Computed values

| crystal | space group | system | functional | remark | formation energy from the elements [eV/atom] | expt. |
|---|---|---|---|---|---|---|
| titanium indium bismuth nitride Ti₄InBiN₂ | P6̄m2 | - | N12 | doubtful: it includes the strain energy of another functional's geometry | -1.0 | - |
| Ta-Ni compound Ta₂Ni₃ | P4/nmm | - | PBEsol | - | -0.3 | - |
| Co-Ni compound CoNi | R3̄m | - | r2SCAN+rVV10 | doubtful: it includes the strain energy of another functional's geometry | 0.0 | - |
| Au-Cu compound AuCu | I4₁/amd | - | HSE06 | doubtful: it includes the strain energy of another functional's geometry | -0.1 | AuCu (P4/mmm): formation enthalpy -18 kJ/mol (at 320 K, by liquid tin solution calorimetry) |
| ordered Mg₀.₂Zn₀.₈Se₀.₂Te₀.₁S₀.₇ | Pm | - | LDA | doubtful: it includes the strain energy of another functional's geometry | -0.9 | - |
| Y-Co-Au compound Y₈CoAu₂ | C2/m | - | r2SCAN | - | -0.4 | - |
| Sc-Pd-In compound Sc₃Pd₂In₃ | P6̄2m | - | HSE06 | doubtful: it includes the strain energy of another functional's geometry | -0.8 | - |
| Hf2TiS2Se4 | C2/m | - | r2SCAN+SOC | doubtful: it includes the strain energy of another functional's geometry | -1.5 | - |
| ordered ScHf₀.₅Zr₁.₅Zn₃ | I4mm | - | PET-MAD-S 1.6 (machine-learned potential) | - | -0.3 | - |
| Ta-Nb-Cr compound TaNb₃Cr₃ | P6mm | - | PET-OMat-S (machine-learned potential) | - | 0.0 | - |
| zirconium cobalt nickel antimonide Zr₂CoNiSb₂ | I4̄2d | - | MACE-MPA-0 (machine-learned potential) | - | -0.8 | - |
| TiNi2Cu | Pmmn | - | HSE06 | doubtful: it includes the strain energy of another functional's geometry | -0.3 | - |
| W2AlInO8 | Cm | - | LDA | doubtful: it includes the strain energy of another functional's geometry | -2.5 | - |
| hafnium platinum sulfide HfPt₃S₈ | C2/m | 2D slab, 1L | r2SCAN | doubtful: it includes the strain energy of another functional's geometry | -0.7 | - |
| zirconium telluride ZrTe₃ | P2₁/m | - | r2SCAN+D3(BJ) | - | -0.8 | - |
| ordered K₀.₅Rb₀.₅CdF₃ | Fm3̄m | - | PET-MAD-S 1.6 (machine-learned potential) | - | -2.7 | - |
| Mn-Au-Cu compound MnAu₈Cu₂ | C2/m | - | PET-OMat-S (machine-learned potential) | - | -0.1 | - |
| Sr₄As₃PF₄ | Cm | - | HSE06 | - | -2.4 | - |
| FeCo3Rh4As8 | Cm | - | optPBE-vdW | doubtful: it includes the strain energy of another functional's geometry | -0.3 | - |
| Li2RaGeTe2Se2 | Fmm2 | - | LAK | doubtful: it includes the strain energy of another functional's geometry | -1.1 | - |
| TiNb₂Ni₃Cu₃Al₃ | Imm2 | - | BEEF-vdW | - | -0.4 | - |
| Sb4Te4SeS3 | P1 | - | PBEsol | - | -0.1 | - |
| niobium chromium gallium carbide NbCrGaC | P6₃mc | - | PBEsol | - | -0.4 | - |
| TlCdSbCl₆ | P312 | - | PET-OMat-S (machine-learned potential) | - | -1.2 | - |